First-principles data

When ReSi (P213) is calculated with revPBE+D3, the unit-cell parameter a is 4.731 Å. Measurements on it find a = 4.774 Å (FeSi type). We ran DFT (r2SCAN) on ErVO4 (I41/amd) and found that its unit-cell parameter a is 7.059 Å and its unit-cell edge length c is 6.238 Å. Experimentally, ErVO4 (I41/amd) has a = 7.095, c = 6.271 Å (single crystal, single-crystal X-ray diffraction). When ZnMn2O4 (I41/amd) is calculated with r2SCAN0, the unit-cell parameter a is 5.684 Å and the unit-cell edge length c is 9.195 Å. Measurements on it find a = 8.092 Å (tetragonally distorted spinel, 298 K, face-centred pseudo-cubic cell). When brunogeierite (iron orthogermanate) is calculated with optB86b-vdW, the unit-cell parameter a is 8.392 Å. In the lab, it shows a = 8.411 Å (spinel).